GeSe (space group R-3m), sheet, 2 layers
functional: rVV10
conduction band minimum below the vacuum level: 4.48 eV
lab value: GeSe (Pnma): electron affinity 4.27 eV (ionisation energy less the band gap)

CsBrF6 (cesium hexafluorobromate) (space group R-3m), (11-20) slab, 8.6 Å slab
functional: PBEsol
conduction band minimum below the vacuum level: 4.58 eV

(1 0 0) Ca2Hf3O8 surface (space group C2/m), 10.5 Å slab
functional: OFR2
conduction band minimum below the vacuum level: 0.52 eV

Li2ThBr6 (space group P-31m), sheet, 2L
functional: rVV10
conduction band minimum below the vacuum level: 3.64 eV

BaNiF4 (space group Cmc21), (010) surface, 14.4 Å film
functional: HSE06
conduction band minimum below the vacuum level: 2.76 eV

BeZnGe2As4 (space group I-4), (100) surface, 13.8 Å film
functional: HISS
conduction band minimum below the vacuum level: 4.09 eV

Ge3O4, (010) film, thickness t ≈ 12 Å
functional: HSE06
conduction band minimum below the vacuum level: 3.81 eV

RbSiH3 (rubidium silanide) (space group P21/m), (1 0 0) slab, 13.8 Å slab
functional: LDA
conduction band minimum below the vacuum level: 2.38 eV

(1 0 0) Pb3S2Se surface (space group P21/m), 14.6 Å slab
functional: LAK
conduction band minimum below the vacuum level: 3.71 eV

(0 0 1) Rb2CdO2 surface (space group Pbcn), 6.3 Å slab
functional: r2SCAN
conduction band minimum below the vacuum level: 0.85 eV

(1 1 0) Zn2OS surface (space group I-42d), 5.2 Å slab
functional: rMS-RPBEl
conduction band minimum below the vacuum level: 3.66 eV

GaAlSe3 (space group Cmc21), sheet, 2L
functional: r2SCAN+D4
conduction band minimum below the vacuum level: 3.94 eV

(11-20) CsHSe surface (space group R3m), 8.4 Å slab
functional: sX-LDA
conduction band minimum below the vacuum level: 1.84 eV

PbCuF4 (space group C2/m), (010) surface, 11.5 Å film
functional: HSE06
conduction band minimum below the vacuum level: 5.51 eV

(11-20) ZrTiNi2Ge2 surface (space group R3m), 8.1 Å slab
functional: r2SCAN+rVV10
conduction band minimum below the vacuum level: 3.96 eV

(0 1 0) SrHN surface (space group Cmcm), 12.6 Å slab
functional: PBEsol
conduction band minimum below the vacuum level: 1.52 eV